We ran r2SCAN meta-GGA on WC-type MoN in P-6m2 and found that its shear modulus μ is 180 GPa and its Young's modulus is 465 GPa. In experiments on MoN (P63mc), the shear modulus is 190 GPa (ultrasonic sound velocities).
When Na5Sn2 in R-3m is calculated with r2SCAN meta-GGA, the shear modulus μ is 12 GPa and the Young's modulus is 29 GPa.
When KGdW2O8 in C2/c is calculated with r²SCAN+U, the shear modulus μ is 45 GPa and the Young's modulus is 117 GPa.
We ran r²SCAN+rVV10 on Sm3CuSiS7 in P63 and found that its shear modulus μ is 42 GPa and its Young's modulus is 106 GPa.
We ran r2SCAN meta-GGA on orthorhombic SrCeO3 and found that its shear modulus μ is 54 GPa and its Young's modulus is 142 GPa.
When Sr3Ga3NbSi2O14 in P321 is calculated with r2SCAN meta-GGA, the shear modulus μ is 50 GPa and the Young's modulus is 129 GPa.
When Ti8Rh7Al15 in Imm2 is calculated with r2SCAN meta-GGA, the shear modulus μ is 94 GPa and the Young's modulus is 236 GPa.
We ran r²SCAN+U on Mn3(AsO4)2 in P21/c and found that its shear modulus μ is 32 GPa and its Young's modulus is 84 GPa.
When Cd3BeS4 in I-42m is calculated with r²SCAN+rVV10, the shear modulus μ is 24 GPa and the Young's modulus is 64 GPa.
When CaBiTaO5 in Pbca is calculated with r2SCAN meta-GGA, the shear modulus μ is 42 GPa and the Young's modulus is 106 GPa.
When ScZr2In in I4/mmm is calculated with DFT (PBEsol), the shear modulus μ is 44 GPa and the Young's modulus is 114 GPa.
We ran r2SCAN meta-GGA on Hf3AlN in Cmcm and found that its shear modulus μ is 108 GPa and its Young's modulus is 264 GPa. As measured, Hf3AlN (phase not stated) has a shear modulus of 100 GPa (ceramic) and a Young's modulus of 246 GPa (ceramic).